PET-OMat-S (machine-learned potential) run on C1 Hf4 N2 [I4̄m2], -1.5% uniaxial strain parallel to [110] finished: energy relative to the unstrained cell = 3.207 meV/atom, uniaxial stress, positive in tension = -5.114 GPa
r2SCAN run on soda niter (NaNO₃), -0.5% uniaxial strain parallel to [112̄0] finished: volume = 12.0 Å³ per atom [expt.: unstrained NaNO3 (R-3c): volume 12.28 Å³/atom (diffraction)]
PW91 run on Bi1 La1 Pd1 Sb1 [P4/nmm] finished: volume = 27.1 Å³ per atom
PBEsol run on ScCrGe2 [Cmcm], on the lattice of YCrGe2 finished: density of states within about 0.2 eV of the Fermi level = 0.679 states/eV per atom, spin polarisation near the Fermi level = 0.80 %, largest spin moment on one atom = 2.070 μB
r2SCAN run on olivine LiFeAsO₄ finished: net magnetic moment = 0.00 μB per atom
PBE run on ordered Hf₀.₂₅Ti₀.₇₅O₂ [Cm] finished: shortest distance from Ti to its first shell of neighbours = 1.754 Å, longest distance from Ti to its first shell of neighbours = 2.013 Å
PBEsol run on Gd2AsO2 [I4/mmm] finished: formation energy = -2.73 eV per atom
PBEsol run on Ba1 O6 Sr1 Ti2 [P4/mmm], under biaxial strain of -1% in the (001) plane finished: mean electron effective mass = 0.55 electron masses
r2SCAN+D3(BJ) run on Cl1 O1 Ti1 [Pmmn], under biaxial strain of +3% in the (001) plane (remark: doubtful) finished: energy relative to the unstrained cell = 19.54 meV/atom, mean in-plane stress, positive in tension = 5.185 GPa
PBEsol run on C1 Ge3 Si2 [Imm2] finished: longest distance from Si to its first shell of neighbours = 2.333 Å
PBE run on Mg1 Se6 Zn5 [Cm] finished: hole mass (harmonic mean over directions) = 0.306 m_e
PBEsol run on Ga1 N2 Y1 [R3̄m], fixed YInN₂ cell (remark: without LO-TO splitting) finished: highest zone-center phonon frequency = 496 cm⁻¹